Simulation summary

PBE gives triclinic TeSe₃O₁₂ in P1̄ a CBM effective mass of 0.71 m_e.

r2SCAN gives a substitutional aluminum impurity at the silicon site in monoclinic GeSiO₄ in Cc (25% Al) a total magnetic moment per cell of 1 μ_B and a maximum local spin moment of 0.192 μ_B.

HSE06 predicts that a sheet of CrSBr has a maximum local spin moment of 3.038 μ_B.

PET-OMAD-S (machine-learned potential) gives trigonal Sn₃C₂Ge in P3m1 a cell volume per atom of 19.4 Å³ per atom.

LDA predicts that orthorhombic CoNiAsP in Pmm2 (remark: doubtful: the cell and its end members may not have kept one structure) has a ΔE_mix vs. Pmma CoNiAs₂ and Pmma CoNiP₂ of 18.17 meV per atom.

LDA predicts that monoclinic RhCu₃Al₈ in C2 has a density of states within about 0.4 eV of the Fermi energy of 0.374 states/eV per atom.

Experimentally, TaSe2 (P63/mmc) has a = 3.46, c = 25.18 Å (diffraction). PBE+D3(BJ) predicts that 4H(b)-TaSe₂ has an a-axis length of 3.432 angstrom and a cell length c of 24.53 angstrom.

When ZnS (P63mc) is measured, the band gap is 3.91 eV (2H, 2 K, gap at Gamma). PBEsol gives wurtzite ZnS in P63mc a calculated largest spacing between adjacent energy levels near the Fermi level of 2.155 eV and a calculated occupied-unoccupied gap of 2.155 eV.

PBE predicts that the neutral carbon self-interstitial in rhombohedral WTi₃C₄ in R3̄m (32-atom cell) has a density of states within about 0.4 eV of the Fermi energy of 0.296 states/eV per atom.

PBEsol gives tetragonal HfTi₂ZrO₈ in P422 a cell volume per atom of 10.4 Å³ per atom.

PBE gives the (010) surface plane of orthorhombic WMo₂ in Fmmm (8.9 Å film) (remark: doubtful: it includes the strain energy of another functional's geometry) a surface formation energy of 2.93 J/m2.

PBE+D3(BJ) gives Ga7FeSe8 in P3m1 (close pair) an a-axis length of 7.550 angstrom, a cell length c of 15.47 angstrom and a closest separation of the Fe atom pair of 2.177 angstrom.